Simulation summary

formula & space group & functional & atomic volume [Å^3/atom] & lab value \\
\hline
AlSb & F-43m & PET-MAD-S 1.6 (machine-learned potential) & 30 & volume 28.86 Å³/atom (diffraction) \\
ordered Mg0.5Zn0.5SnO2 & Cmmm, orthorhombic & GGA-PBEsol & 13 & - \\
HfSiO4 & Cmmm, orthorhombic & GGA-PBE & 10 & HfSiO4 (I41/amd): volume 10.73 Å³/atom (diffraction) \\
SrCl2 & Pnnm & r2SCAN+D3(BJ)-ATM & 32 & SrCl2 (Fm-3m): volume 28.23 Å³/atom (diffraction) \\